First-principles data

At the r²SCAN+rVV10 level, monoclinic Cl7SbZn (space group P21, No. 4) shows an atomic volume of 26.0 Å3/atom.
According to DFT (r2SCAN), tetragonal manganese iron platinum boride MnFe3PtB4 (space group P42mc, No. 105) has an atomic volume of 9.1 Å3/atom.
At the r²SCAN+rVV10 level, Mg2SiO3(OH)2 (space group P31m) shows an atomic volume of 9.7 Å3/atom.
At the DFT (r2SCAN) level, orthorhombic Cs2ZnPb intermetallic (space group Cmcm, No. 63) shows an atomic volume of 45.3 Å3/atom.
According to r²SCAN+U, orthorhombic Ge2O6SrV (space group Pbcn, No. 60) has an atomic volume of 12.7 Å3/atom.
At the r²SCAN+rVV10 level, monoclinic InPS2Si (space group Cc, No. 9) shows an atomic volume of 22.8 Å3/atom.
According to hybrid DFT (HSE06), Cu2FeAlTe4 (space group P-4m2) has an atomic volume of 27.3 Å3/atom.
According to DFT (r2SCAN), tetragonal barium strontium oxide Ba3SrO3 (space group P4/nmm, No. 129) has an atomic volume of 27.7 Å3/atom.
According to r²SCAN+U, VBrF2 (space group I41/amd) has an atomic volume of 20.3 Å3/atom.
At the r²SCAN+U level, monoclinic copper vanadium oxide CuV2O4 (space group C2/c, No. 15) shows an atomic volume of 10.6 Å3/atom.
At the SCAN level, orthorhombic TiMn3Ir4 intermetallic (space group Cmmm, No. 65) shows an atomic volume of 13.6 Å3/atom.
Experimentally, Co2MnSn (Fm-3m) has a volume of 13.57 Å³/atom (diffraction). At the DFT (r2SCAN) level, Heusler Co2MnSn shows an atomic volume of 13.2 Å3/atom.
Measurements on TaN (P6/mmm) find a volume of 11.31 Å³/atom (diffraction). At the DFT (r2SCAN) level, hexagonal tantalum mononitride (space group P-6m2, No. 187) shows an atomic volume of 10.7 Å3/atom.
According to DFT (r2SCAN), rhombohedral barium tin ruthenium oxide BaSnRuO5 (space group R3m, No. 160) has an atomic volume of 12.8 Å3/atom.
At the DFT (r2SCAN) level, rhombohedral AlC2LiO6 (space group R-3, No. 148) shows an atomic volume of 8.7 Å3/atom.
At the r²SCAN+rVV10 level, tetragonal As2SeSn4 (space group P4/nmm, No. 129) shows an atomic volume of 25.4 Å3/atom.
According to DFT (r2SCAN), orthorhombic calcium zinc sulfide CaZn3S4 (space group Pmn21, No. 31) has an atomic volume of 20.5 Å3/atom.
At the r²SCAN+rVV10 level, triclinic vanadium selenide V3Se5 (space group P-1, No. 2) shows an atomic volume of 19.9 Å3/atom.
At the DFT (r2SCAN) level, Co6Ni4Pd3Cu11 (space group I4/mmm) shows an atomic volume of 11.6 Å3/atom.
According to DFT (r2SCAN), orthorhombic BaGeO2 (space group Cmcm, No. 63) has an atomic volume of 20.0 Å3/atom.
According to DFT (r2SCAN), hexagonal magnesium nitride (space group P63/mmc, No. 194) has an atomic volume of 12.5 Å3/atom.
At the DFT (r2SCAN) level, Na3TbHfO5 (space group C2/m) shows an atomic volume of 13.0 Å3/atom.
At the DFT (r2SCAN) level, tetragonal cobalt gallium oxide CoGa6O (space group P-4, No. 81) shows an atomic volume of 15.8 Å3/atom.
According to r²SCAN+rVV10, monoclinic yttrium bismuth hafnium oxide YBiHfO5 (space group P21/c, No. 14) (spin polarisation off) has an atomic volume of 14.2 Å3/atom.